Simulation summary

Compound, Space group, Case, Functional, Remark, Volume [A^3/atom], experimental value
TiRu2Ge, Fm-3m, -, r2SCAN, -, 14, -
monoclinic LaSeO3Cl, "P21/m, no. 11", -, SevenNet-l3i5+D3(BJ) (machine-learned potential), -, 23, -
BaPdGe3, I4mm, -3% uniaxial strain along [110], MS0, -, 21, -
orthorhombic Rb2V2Br5Cl, "Amm2, no. 38", -, HSE06, not the ground state, 31, -
hexagonal Y3CuGa2Al3, "P-62m, no. 189", -, SCAN, -, 20, -
orthorhombic In4As3Bi, "Amm2, no. 38", -, r2SCAN, -, 31, -
rhombohedral TiVO3, "R3c, no. 161", -, HSE06, not the ground state, 10, -
tetragonal Bi2O2Se, "I4/mmm, no. 139", -, optB88-vdW, -, 19, volume 18.49 Å³/atom (diffraction)
rhombohedral Y2In2GaN5, "R-3m, no. 166", -, MS-PBEl, -, 13, -
triclinic La5YMo2O12, "P1, no. 1", -, r2SCAN, not the ground state, 16, -
triclinic CuSnF6, "P-1, no. 2", -, r2SCAN, -, 13, volume 13.44 Å³/atom (diffraction)
TaNbCu3Al3, P4mm, -, r2SCAN, -, 15, -
orthorhombic Ti3In, "Fmmm, no. 69", -, HSE06, -, 18, -
tetragonal Al2AsBi, "I-42d, no. 122", -, PET-OMAD-S (machine-learned potential), -, 27, -
tetragonal Cu5InTe, "P4/mmm, no. 123", -, r2SCAN+rVV10, -, 16, -
Na2Pd3Se4, Fmmm, -, r2SCAN, -, 23, -
tetragonal NiRhAl2, "P4/mmm, no. 123", -, r2SCAN, -, 13, -
tetragonal ZrNbGe2Sb2, "P4mm, no. 99", -, LDA, -, 19, -
tetragonal Ag3AsS4, "I-42m, no. 121", -, HISS, -, 23, Ag3AsS4 (Pmn21): volume 22.33 Å³/atom (diffraction)
trigonal Zn2Cd4SeTe5, "P3m1, no. 156", (0001) plane strained biaxially by -3%, Stillinger-Weber (force field), -, 30, -
tetragonal Rb2MnPbS4, "I-42m, no. 121", -, PBEsol, not the ground state; doubtful: it relaxed to a cell whose proportions differ from the given one's by over 8%, 27, -
MgIrCu2, P4/mmm, -, LDA, -, 13, -
tetragonal Co2PdPt5, "I4/mmm, no. 139", -, PBEsol, -, 14, -
3R-InSe, -, -, rev-vdW-DF2, -, 30, -